Simulation summary

Task: estimate the HSE result for AlBAs2 (R3m) (-0.8% biaxial strain in the (0001) plane).
Answer: theoretical smallest valence-to-conduction band gap at the same k-point 1.407 eV

Q: What does GW (G₀W₀@PBEsol) give for KCaF$_{3}$ fluoroperovskite (Pm$\bar{3}$m, #221)?
A: The theoretical smallest valence-to-conduction band gap at the same k-point is 10.15 eV.
Experimentally, KCaF3 (Pnma) has a band gap of 10.86 eV.

Q: What does GW (G₀W₀@PBE) give for InP (ε = -1.5% along [111], all other strain components zero)?
A: The theoretical smallest valence-to-conduction band gap at the same k-point is 1.324 eV.
When unstrained InP (F-43m) is measured, the band gap is 1.35 eV (300 K).

Task: estimate the TPSS result for SiO$_{2}$ (Cc, #9).
Answer: theoretical smallest valence-to-conduction band gap at the same k-point 6.241 eV
In the lab, SiO2 (P42/mnm) shows an optical gap of 8.75 eV (single crystal, 290 K, optical absorption threshold).

Task: estimate the HSE06@PBE result for ZrPtGe (F$\bar{4}$3m, #216).
Answer: theoretical smallest valence-to-conduction band gap at the same k-point 2.454 eV

Q: What does GGA-PBE give for cubic BAs (F$\bar{4}$3m, #216) (+0.8% [001] uniaxial strain)?
A: The theoretical smallest valence-to-conduction band gap at the same k-point is 3.274 eV.
When unstrained BAs (F-43m) is measured, the smallest direct gap is 4.12 eV (298 K, ellipsometry).

Task: estimate the HSE result for AlB$_{3}$N$_{4}$ (P$\bar{4}$3m, #215).
Answer: theoretical smallest valence-to-conduction band gap at the same k-point 4.945 eV

Task: estimate the GW (G₀W₀@PBE) result for SrAlSiH (P3m1, #156).
Answer: theoretical smallest valence-to-conduction band gap at the same k-point 1.642 eV

Task: estimate the B3PW91 result for GaBP$_{2}$ (P$\bar{4}$m2, #115) ((001)-plane biaxial strain: -1%).
Answer: theoretical smallest valence-to-conduction band gap at the same k-point 1.951 eV

Task: estimate the non-SCC DFTB (tight binding) result for BN (F$\bar{4}$3m, #216) ((111)-plane biaxial strain: +1%).
Answer: theoretical smallest valence-to-conduction band gap at the same k-point 8.662 eV
As measured, BN (hexagonal layered, P63/mmc) has a smallest direct gap of 6.36 eV (film, 300 K, photocurrent excitation spectroscopy).

Task: estimate the RPBE result for wurtzite BP (P6$_{3}$mc, #186) (+1% [0001] uniaxial strain).
Answer: theoretical smallest valence-to-conduction band gap at the same k-point 2.793 eV
As measured, BP (F-43m) has a smallest direct gap of 4.25 eV (film, photo- and electroreflectance).

Q: What does GW (G₀W₀@PBE) give for ZnO ((0001)-plane biaxial strain: +1%)?
A: The theoretical smallest valence-to-conduction band gap at the same k-point is 1.898 eV.
As measured, unstrained ZnO (P63mc) has a band gap of 3.2 eV (300 K).